NiCr2O4 (space group Fd-3m) was studied in DFT-r2SCAN, where its max. atomic moment equals 2.38 Bohr magnetons and its magnetic polarization J equals 0.00 T. Experiment gives NiCr2O4 (Fd-3m) a saturation moment per atom of 0.0471 μB (spinel, 4 K). Experiment gives NiCr2O4 (Fddd) an ordered moment of 1.83 μB (for Ni, 2 K, neutron powder diffraction).
K$_3$Mn$_2$O$_8$ (space group No. 166) was studied in PBEsol+DMFT at 600 K, paramagnetic, where its mass renormalisation factor within DMFT equals 1.3, its DMFT electronic specific heat coefficient per formula unit equals 45.4 mJ/(mol K²), its maximum instantaneous local moment along a single axis (DMFT) equals 1.81 Bohr magnetons, its largest screened local moment along one axis from paramagnetic DMFT equals 0.5 Bohr magnetons and its paramagnetic DMFT band gap equals 0.0 eV.
Within DFT-r2SCAN, ZrPtC (space group F-43m) is found to have an E$_f$ of -0.18 eV/atom.
CoO$_2$H (space group No. 58) was studied in DFT-PBEsol, where its calculated E$_g$ equals 0.54 eV.
Within DFT-r2SCAN, CaY$_2$H$_4$ (space group No. 164) is found to have an E$_f$ of -0.57 eV/atom.
AgCuS (space group No. 198) was studied in DFT-r2SCAN, where its net magnetization equals 0.00 μB per atom.
CsBiFe$_2$O$_5$ (space group No. 13) was studied in r2SCAN+U, where its crystal density equals 6.23 g/cc.
TiVN$_2$ (space group No. 166) was studied in DFT-PBE, where its crystal density equals 5.73 g/cc, its energy above the lowest-energy combination of other phases equals 88 meV/atom, its cohesive energy per atom equals 6.66 eV/atom and its density of states at the Fermi level equals 0.44 per eV per atom.
Within PBE+U, RbCoO$_2$ (space group No. 29) is found to have a crystal density of 4.19 g/cc. In the lab, RbCoO2 (orthorhombic, Pbca) shows a density of 4.46 g/cm³ (powder, directly measured, not X-ray density).
MnBr$_2$ (space group No. 164) was studied in r2SCAN+rVV10, where its max. atomic moment equals 4.47 Bohr magnetons, its magnetic polarization J equals 0.38 T and its energy by which FM order is favored over the best competing order equals -40 meV per magnetic atom. In the lab, MnBr2 (CdI2 type, P-3m1) shows an ordered moment of 5 μB (for Mn).
CsMgBi (space group P63/mmc) was studied in r2SCAN+rVV10, where its V/N equals 42.4 Å3/atom.
NiAlO2(OH) (space group Cmc21) was studied in r2SCAN+U, where its crystal density equals 4.43 g/cc and its energy above the lowest-energy combination of other phases equals 101 meV/atom.
TlGaF$_4$ (space group No. 127) was studied in DFT-r2SCAN, where its E$_f$ equals -2.63 eV/atom.
Gd$_3$CuO$_6$ (space group No. 36) was studied in DFT-r2SCAN, where its E$_f$ equals -2.91 eV/atom.
Within DFT-r2SCAN, MnO$_2$ (space group No. 162) is found to have an E$_f$ of -1.94 eV/atom. In experiments on MnO2 (phase not stated), the formation enthalpy is -519.7 kJ/mol (298 K).
Within PBEsol+U+V (U and V by linear response), Na$_3$Li$_4$Cu$_2$Cl$_{11}$ (space group No. 2) (element: Cu) is found to have a PBEsol+U+V max. site moment of 0.58 Bohr magnetons.
Within DFT-PBE, Li5MnO4 (space group C2/m) is found to have a max. atomic moment of 3.01 Bohr magnetons, a magnetic polarization J of 0.00 T and an energy by which FM order is favored over the best competing order of -12 meV per magnetic atom.
Cs$_2$AgCl$_4$ (space group No. 64) was studied in HSEsol, where its max. atomic moment equals 0.39 Bohr magnetons and its magnetic polarization J equals 0.00 T.
Within r2SCAN+rVV10, Mg$_4$NiS$_5$ (space group No. 166) is found to have a net magnetization of 0.20 μB per atom.
Fe$_7$Co$_5$Ga$_4$ (space group No. 215) was studied in DFT-PBE, where its max. atomic moment equals 2.62 Bohr magnetons, its magnetic polarization J equals 1.29 T, its absolute spin polarisation at the Fermi level equals 37 % and its energy by which FM order is favored over the best competing order equals 461 meV per magnetic atom.
Cs5Nb2S4Cl9 (space group Immm) was studied in DFT-PBE, where its calculated E$_g$ equals 1.74 eV.
Within DFT-HSE06, CrSBr (space group No. 59) is found to have a calculated E$_g$ of 1.78 eV. Experiment gives CrSBr (Pmmn) a band gap of 1.54 eV (FeOCl-type layered, scanning tunnelling spectroscopy).
Within DFT-r2SCAN, Th3Ni3Sn4 (space group I-43d) is found to have an E$_f$ of -0.64 eV/atom.
Within DFT-HSE06, TlScP$_2$S$_7$ (space group No. 5) is found to have a calculated E$_g$ of 2.91 eV.
Within DFT-r2SCAN, Ti3Ta2N6 (space group I-4m2) is found to have a V/N of 10.0 Å3/atom.
Within r2SCAN+rVV10, La$_2$Ni$_2$Cl (space group No. 187) is found to have an E$_f$ of -1.00 eV/atom.
Within DFT-PBE, Sc$_2$Ni (space group No. 140) is found to have an E$_f$ of -0.31 eV/atom.
Ac$_2$MnVO$_6$ (space group No. 148) was studied in r2SCAN+rVV10, where its net magnetization equals 0.60 μB per atom.
Within PBEsol+DMFT at 600 K with a fixed double counting, paramagnetic, Sc2MnGa6 (space group Fm-3m) (double counting: fixed, kelvin: 600) is found to have a paramagnetic DMFT band gap of 0.0 eV, a largest screened local moment along one axis from paramagnetic DMFT of 2.2 Bohr magnetons and a maximum instantaneous local moment along a single axis (DMFT) of 2.71 Bohr magnetons.
Within r2SCAN+rVV10, Li$_4$NbSe$_2$Cl$_3$ (space group No. 166) is found to have a V/N of 16.9 Å3/atom.
NiMo$_2$O$_7$ (space group No. 148) was studied in r2SCAN+U, fully quasi-harmonic, where its fully quasiharmonic direction-averaged coefficient of linear thermal expansion at 300 K (r²SCAN+U) equals 12.2 ppm/°C.
BaLuNbO5 (space group Amm2) was studied in DFT-HSE06, where its V/N equals 14.6 Å3/atom.